Calculated properties

crystal & space group & system & functional & remark & result & measured \\
\hline
tilasite (CaMgAsO$_{4}$F) & - & - & r2SCAN+D3(BJ)-ATM & - & theoretical direct gap E$_{g}$,dir 5.162 eV & - \\
indium nitride InN & No. 216 & ε_[111] = -2.4%, uniaxial & LDA (VWN) & - & theoretical electronic band gap 0.00 eV & unstrained InN (zincblende, F-43m): band gap = 0.61 eV (direct) \\
intermetallic MoNi & No. 51 & sheared by +4.5% between the [001] and [100] axes & revTPSS & - & N(E) within ~0.2 eV of E$_{F}$ 0.890 states/eV per atom; Fermi velocity averaged over the Fermi surface 3.239 10⁵ m/s & - \\
Y2Sc2AlN5 & R3m & - & BEEF-vdW & - & volume 12.2 Å^3/atom & - \\
Cd$_{3}$ZnS$_{2}$Te$_{2}$ & No. 160 & - & LDA & doubtful: it includes the strain energy of another functional's geometry & formation energy from the elements -0.50 eV per atom & - \\
platinum germanide PtGe$_{2}$ & No. 225 & - & HSE03 & - & volume 18.1 Å^3/atom & PtGe2 (Pnnm): volume = 17.39 Å³/atom (diffraction) \\
lithium indium telluride LiInTe$_{2}$ & No. 164 & +1.5% uniaxial deformation along [11-20], cell otherwise fixed & LDA & - & total energy per atom referenced to zero strain 1.047 meV/atom; uniaxial stress (tension positive) 1.067 GPa & - \\
RhAsSe & Pmn21 & - & MACE-MPA-0+D3(BJ) (machine-learned potential) & - & volume 18.2 Å^3/atom & - \\
intermetallic Rh$_{2}$CuGa & No. 225 & - & mBEEF & - & theoretical electronic band gap 0.00 eV & - \\
rubidium sodium indium iodide Rb$_{2}$NaInI$_{4}$ & No. 10 & - & PET-OMat-S (machine-learned potential) & - & lowest zone-centre optic mode frequency (negative when imaginary) 23.74 cm-1 & - \\
Mg3Sc4Al & P4/mmm & - & r²SCAN & - & cell length a 3.524 Å; cell length c 14.28 Å; density 2.619 g cm⁻³; average nearest-neighbor distance ⟨d$_{NN}$⟩ 3.050 Å & - \\
B$_{3}$Al$_{2}$P$_{2}$Sb$_{3}$ & No. 160 & - & PET-MAD-S 1.6 (machine-learned potential) & - & formation energy from the elements -0.09 eV per atom & - \\
SrGaAlTe4 & P4/nbm & - & PBEsol & - & theoretical electronic band gap 0.69 eV & - \\
intermetallic Ir$_{2}$CuAl & No. 123 & - & LAK & - & N(E) within ~0.2 eV of E$_{F}$ 0.920 states/eV per atom; Fermi velocity averaged over the Fermi surface 3.133 10⁵ m/s & - \\
GaAl2N3 & P63mc & +1% biaxial strain in the (0001) plane, other dimensions held & GLLB-SC & - & theoretical direct gap E$_{g}$,dir 4.938 eV & GaAl2N3 (alloy, P63mc): band gap = 4.87 eV (film, optical transmittance and reflectance) \\
cadmium mercury magnesium sulfide Cd$_{2}$HgMgS$_{4}$ & No. 160 & - & HSE06 & - & m$_{e}$* 0.16 m0 & - \\
intermetallic WMoPt$_{2}$ & No. 139 & - & PET-OMAD-S (machine-learned potential) & - & Debye temperature derived from elastic moduli 387.8 K & - \\
TiSnPtS6 & P3m1 & +5.4% shear strain between [1-100] and [11-20] & optB88-vdW & doubtful: the cells may differ in a second way, such as a distortion that only some of them made, so their differences needn't come from the stated change & total energy per atom referenced to zero strain 10.01 meV/atom & - \\
intermetallic CsAu & No. 63 & - & HSE06 & - & theoretical electronic band gap 0.35 eV & CsAu (CsCl type, Pm-3m): optical gap = 2.6 eV (298 K) \\
hafnium vanadium nitride Hf$_{3}$VN$_{4}$ & No. 25 & - & PBEsol & - & lowest zone-centre optic mode frequency (negative when imaginary) 129.4 cm-1; e-ph coupling constant 0.608; electron mean free path at 300 K 3.077 nm & - \\
MgSiPSb & No. 9 & - & PBEsol & doubtful & total (electronic + ionic) dielectric constant 14.0 & - \\
yttrium lutetium bismuth oxide YLuBiO$_{2}$ & No. 107 & - & MACE-MPA-0 (machine-learned potential) & - & formation energy from the elements -2.78 eV per atom & - \\
gallium aluminum nitride Ga$_{2}$AlN$_{3}$ & No. 119 & -1.5% equibiaxial strain in (110) & r²SCAN & - & theoretical direct gap E$_{g}$,dir 2.955 eV & Ga2AlN3 (alloy, P63mc): band gap = 4.09 eV (film, photoluminescence peak) \\
Cs$_{2}$Pb$_{2}$I$_{2}$Cl$_{3}$Br & No. 38 & - & SG4 & without LO-TO splitting & top zone-centre optical mode 215 cm-1 & - \\